First-principles data

BEEF-vdW predicts that hexagonal FeGe (P6/mmm) has a volume of 14.5 Å³/atom. In the lab, FeGe (P213) shows a volume of 12.89 Å³/atom (diffraction).
vdW-DF3-opt2 gives PbBa4O5 (I4) (in the unit cell of Sr4PbO5) a calculated smallest direct gap of 2.144 eV.